Calculations on SrSeO4 (I41/a) with r²SCAN yield a minimum surface energy among terminations of the (001) plane of 0.48 J/m2.
With r2SCAN+rVV10, we obtain for the (401) surface of monoclinic Mo7Nb3 (C2/m) a surface energy γ of 3.51 J/m2.
With r2SCAN with independent particles and HSE06's gap, we obtain for inverse spinel SnZn2O4 (Imma) (gap: HSE06, wavelength: 589, thickness: 500) a spread of the absorption onset energy E_onset between polarisations of 0.20 eV, an α at λ = 589 nm of 0.00 per μm, a theoretical maximum solar cell efficiency for a film 500 nm thick of 0.9 %, a high-frequency dielectric constant ε_∞ in the independent-particle approximation of 3.72 and an Abbe number V_d of 29.5. In the lab, SnZn2O4 (Fd-3m) shows an electronic permittivity of 4.13 (film, optical reflectance).
Calculations on the (101) surface of Ca2Ni3Si5 (Ibam) (no spin) with r²SCAN yield a surface energy γ of 1.26 J/m2.
Calculations on tetragonal CdRh2Si (P4/mmm) with r²SCAN yield a magnetic moment of 0.00 Bohr magnetons per atom.
With HSE, we obtain for monoclinic Cu2PbO2 (C2/c) a magnetic moment of 0.00 Bohr magnetons per atom.
Calculations on the (102) surface of orthorhombic InSr3P3 (Pnma) with r²SCAN (remark: perhaps lowered by a distortion) yield a surface energy γ of 0.67 J/m2.
Calculations on Pt8(SO4)7(SeO4) (C2) with HSE yield a magnetic moment of 0.00 Bohr magnetons per atom.